Simulation summary

1. BiSb₃Te₆, 2D sheet: LDA VBM depth below vacuum 5.21 eV
2. ordered Sn₀.₂₅Ge₀.₇₅(112̄0) surface [P3m1], hydrogen-terminated film, 8.3 Å thick: PBEsol VBM depth below vacuum 4.62 eV
3. rutile titania(100) surface [P4₂/mnm], 4.6 Å thick: PBEsol VBM depth below vacuum 8.01 eV [measured: TiO2 (P42/mnm): ionisation energy 8 eV ((110) face)]
4. diindium pentatelluride [Cmc2₁], 2D sheet, 1-layer-thick film: PBE+D3(BJ) VBM depth below vacuum 4.96 eV
5. MgZnO2 [P3m1], (11-20) surface, 4.9 Å film: HSE06@PBE VBM depth below vacuum 7.08 eV
6. wurtzite magnesia(101̄0) surface, 5.7 Å thick: LDA VBM depth below vacuum 5.72 eV [measured: MgO (Fm-3m): ionisation energy 9.1 eV (UPS)]
7. YNbO4 [P2/c], (010) surface, 10.8 Å film: PBE VBM depth below vacuum 6.76 eV
8. Ga₆TeS₅, 2D sheet: PBE+D3 (remark: doubtful) VBM depth below vacuum 6.25 eV
9. barium tetrafluorostannate [P4/nmm], 2D sheet, 1-layer-thick film: PBE+D3(BJ) VBM depth below vacuum 5.57 eV
10. ordered GaAs₀.₈Sb₀.₂(112̄0) surface [R3m], 4.1 Å thick: PBEsol VBM depth below vacuum 5.11 eV
11. Pb3SSeTe [P3m1], (11-20) surface, 4.3 Å film: PBEsol VBM depth below vacuum 4.83 eV
12. β-LiAsSe₂(010) surface, 5.4 Å thick: PBE VBM depth below vacuum 5.21 eV
13. MoSSe [Cm], 2D sheet, 1-layer-thick film: rev-vdW-DF2 VBM depth below vacuum 5.79 eV
14. Ti2Mo2TeSe7, sheet: revPBE (remark: doubtful) VBM depth below vacuum 5.26 eV
15. K₄OI₂(100) surface [I4/mmm], 8.0 Å thick: PBE+D3(BJ) VBM depth below vacuum 2.56 eV
16. ordered Hg₀.₅Zn₀.₅F₂, slab cut parallel to the (100) plane, thickness ≈ 10 Å, indexed as {110} in the underlying tetragonal cell: LDA VBM depth below vacuum 7.94 eV
17. w-aluminum nitride(101̄0) surface, 5.4 Å thick: HSE06@PBE VBM depth below vacuum 6.58 eV [measured: AlN (P63mc): ionisation energy 9.5 eV (air-exposed epitaxial film, unchanged after sputter and anneal, synchrotron ARUPS)]
18. BiSbSeTe₂ [C2/m], 2D sheet, 3-layer-thick film: r²SCAN+rVV10 VBM depth below vacuum 4.95 eV
19. titanium tin sulfide TiSnS₄ [Imma], (110) surface plane, 7.5 Å thick: PBEsol VBM depth below vacuum 6.09 eV
20. cesium molybdenum thallium fluoride Cs₂MoTlF₆ [Fm3̄m], (110) surface plane, 13.5 Å thick: HSE06@PBE VBM depth below vacuum 4.23 eV
21. InBP₂(112̄0) surface [R3m], 5.5 Å thick: revPBE+D3(BJ) VBM depth below vacuum 4.11 eV
22. magnesium hafnium nitride MgHfN₂ [I4̄2d], (110) surface plane, 8.6 Å thick: LAK VBM depth below vacuum 4.16 eV
23. ordered Sn₀.₂₅Si₀.₇₅(101̄0) surface [P3̄m1], hydrogen-terminated film, 14.0 Å thick: revTPSS VBM depth below vacuum 4.24 eV
24. ferroelectric LN(112̄0) surface [R3c], 7.6 Å thick: HSE06@PBE VBM depth below vacuum 8.27 eV
25. zinc(II) oxide(110) surface [F4̄3m], 6.5 Å thick: LDA VBM depth below vacuum 6.43 eV [measured: ZnO (P63mc): ionisation energy 7.82 eV (photothreshold)]
26. CdBiO₂Cl [P2₁/m], 2D sheet, 1-layer-thick film: PBE+D3 VBM depth below vacuum 6.86 eV
27. Cd₃SSe₂(110) surface [Cmc2₁], 8.5 Å thick: LAK VBM depth below vacuum 6.28 eV
28. Cd₂AsBr(112̄0) surface [P3m1], 4.4 Å thick: PBE+D3(BJ) VBM depth below vacuum 5.48 eV
29. lead tin telluride PbSnTe₂ [P4/mmm], (110) surface plane, 19.4 Å thick: HSE06@PBE VBM depth below vacuum 4.40 eV
30. ordered Hf₀.₅Zr₀.₅S₃ [Pm], 2D sheet, 2-layer-thick film: PBE0@PBE (remark: doubtful) VBM depth below vacuum 6.89 eV
31. indium gallium aluminum phosphide InGaAlP₃ [P3m1], (112̄0) surface plane, 7.9 Å thick: PBE+D3 VBM depth below vacuum 5.48 eV
32. ordered Al₀.₅Ga₀.₅P(112̄0) surface [P3m1], 3.9 Å thick: PBE VBM depth below vacuum 5.87 eV